Computed values

- PdRh [P4/mmm, no. 123], under uniaxial strain of -1.2% in the [110] direction: PBEsol a-axis length 2.702 Å, cell length c 3.824 Å, density 12.45 g/cm3, average nearest-neighbor distance 2.693 Å, minimum first-shell distance around Rh 2.693 Å, d_max from Rh to its first coordination shell 2.713 Å
- α-MoSi2 [I4/mmm], -0.75% biaxial strain in the (110) plane: PBE a-axis length 3.208 Å, cell length c 7.810 Å, density 6.286 g/cm3, average nearest-neighbor distance 2.586 Å, minimum first-shell distance around Mo 2.599 Å, d_max from Mo to its first coordination shell 2.619 Å [experiment: unstrained MoSi2 (I4/mmm): density = 6.23 g/cm³ (powder); unstrained MoSi2 (tetragonal, I4/mmm): a = 3.2, c = 7.88 Å]
- Sn3Si5 [Cmm2], -2% uniaxial strain along [100]: PBEsol a-axis length 8.022 Å, unit cell dimension b 8.286 Å, cell length c 5.925 Å, density 4.187 g/cm3, average nearest-neighbor distance 2.461 Å, minimum first-shell distance around Si 2.393 Å
- Ca2MnO4 [I41/acd]: PBE+U a-axis length 5.229 Å, cell length c 24.41 Å [experiment: a = 5.191, c = 24.082 Å (X-ray powder diffraction)]
- Au₁₄Mn₇Dy₉ [I4mm, no. 107]: PBE a-axis length 9.732 Å, cell length c 13.45 Å
- Li2TaNbO6 [P4/m]: PBE a-axis length 5.420 Å, cell length c 3.940 Å, density 5.506 g/cm3, average nearest-neighbor distance 2.064 Å, minimum first-shell distance around Ta 1.970 Å, d_max from Ta to its first coordination shell 1.995 Å
- SnInNb₆ [Pm3̄, no. 200]: PBEsol a-axis length 5.256 Å, density 9.043 g/cm3, average nearest-neighbor distance 2.683 Å
- LuOI [P4/nmm, no. 129], -1% biaxial strain parallel to (001): PBE+D3(BJ) a-axis length 3.816 Å, cell length c 9.143 Å, density 7.927 g/cm3, average nearest-neighbor distance 2.565 Å, minimum first-shell distance around I 3.292 Å, d_max from I to its first coordination shell 4.170 Å [experiment: unstrained LuOI (P4/nmm): a = 3.858, c = 9.189 Å]
- MoTaV₂O₈ [Cmmm, no. 65], under uniaxial strain of -0.75% in the [100] direction: PBE a-axis length 6.557 Å, unit cell dimension b 6.712 Å, cell length c 5.965 Å, density 6.411 g/cm3, average nearest-neighbor distance 1.979 Å, minimum first-shell distance around Mo 1.959 Å
- Ru₂TaTi [P4/mmm, no. 123]: r²SCAN a-axis length 3.095 Å, cell length c 6.297 Å, density 11.86 g/cm3, average nearest-neighbor distance 2.681 Å, minimum first-shell distance around Ru 2.666 Å, d_max from Ru to its first coordination shell 3.253 Å
- Ca4ZnO5 [I4/mmm], -0.8% uniaxial strain along [001]: PBE a-axis length 3.391 Å, cell length c 23.30 Å, density 3.789 g/cm3, average nearest-neighbor distance 2.267 Å, minimum first-shell distance around Zn 2.166 Å, d_max from Zn to its first coordination shell 2.398 Å
- NbAlSr₂O₆ [P4/mmm, no. 123], +1.6% biaxial strain parallel to (001): LDA a-axis length 3.951 Å, cell length c 7.622 Å, density 5.458 g/cm3, average nearest-neighbor distance 2.064 Å, minimum first-shell distance around Nb 1.927 Å, d_max from Nb to its first coordination shell 1.976 Å
- chalcopyrite CuInSe2 [I-42d]: PBE a-axis length 5.872 Å, cell length c 11.82 Å, density 5.481 g/cm3, average nearest-neighbor distance 2.500 Å, minimum first-shell distance around In 2.658 Å, d_max from In to its first coordination shell 2.658 Å [experiment: a = 5.77 Å (chalcopyrite, X-ray diffraction), density = 5.77 g/cm³ (chalcopyrite)]
- Pt3S2Se4 [Cm], +2% uniaxial strain along [001]: LDA a-axis length 11.30 Å, unit cell dimension b 3.652 Å, cell length c 8.059 Å, density 9.649 g/cm3, average nearest-neighbor distance 2.439 Å, minimum first-shell distance around S 2.397 Å
- tetragonal InTe [I4/mcm], -1.5% uniaxial strain along [110]: PBE a-axis length 8.545 Å, cell length c 7.216 Å, density 6.112 g/cm3, average nearest-neighbor distance 3.036 Å, minimum first-shell distance around Te 2.849 Å, d_max from Te to its first coordination shell 2.854 Å [experiment: unstrained InTe (I4/mcm): density = 6.29 g/cm³ (298 K); unstrained InTe (tetragonal, I4/mcm): a = 8.44, c = 7.2 Å]
- cubic NaTaO3 [Pm-3m]: LDA a-axis length 3.915 Å, density 6.973 g/cm3, average nearest-neighbor distance 2.120 Å [experiment: a = 3.89 Å (E2_1 (perovskite type)); NaTaO3 (perovskite type, Pnma): density = 7.119 g/cm³ (X-ray cell volume)]